Calculations on Si<sub>2</sub>CGe (P-4m2, #115) with optB88-vdW yield a DOS near E<sub>F</sub> (about ±0.2 eV) of 0.085 states/eV per atom. Experiment gives bulk Sn3SSe5 (alloy, P-3m1) an optical gap of 1.41 eV (300 K, piezoreflectance). Calculations on a sheet of Sn3SSe5 (R3) (2 layers) with PBE+D3(BJ) yield a theoretical band gap of 0.8 eV.